Calculated properties

compound  space group  case  experiment  method  result
ordered ZnGa0.5Al0.5  No. 12  (001)-plane biaxial strain: -1.2%  -  r²SCAN  lattice parameter a 8.994 Å; b lattice parameter 2.781 Å; c-axis length 4.983 Å; mass density 6.189 g cm⁻³; mean distance to the closest neighbouring atom 2.714 Å; d_min(Al–first shell) 2.706 Å
Mg2Hg4SSe5  P3m1  -3% biaxial strain in the (0001) plane  -  r²SCAN  lattice parameter a 4.167 Å; c-axis length 21.55 Å; mass density 6.549 g cm⁻³; mean distance to the closest neighbouring atom 2.581 Å; d_min(Se–first shell) 2.555 Å; largest Se–ligand distance in the first coordination shell 2.658 Å
V5Pd  P4/mmm  -  -  r²SCAN  lattice parameter a 3.002 Å; c-axis length 9.026 Å; mass density 7.374 g cm⁻³; mean distance to the closest neighbouring atom 2.563 Å; d_min(V–first shell) 2.523 Å; largest V–ligand distance in the first coordination shell 3.002 Å
CV2  Pbcn  -1% uniaxial strain along [100]  CV2 (Pbcn): a = 4.567, b = 5.744, c = 5.026 Å (diffraction, on the paper's own axes); unstrained CV2 (phase not stated): density = 5.75 g/cm³ (X-ray)  r²SCAN  lattice parameter a 4.469 Å; b lattice parameter 5.769 Å; c-axis length 5.015 Å; mass density 5.851 g cm⁻³; mean distance to the closest neighbouring atom 2.003 Å; d_min(V–first shell) 2.003 Å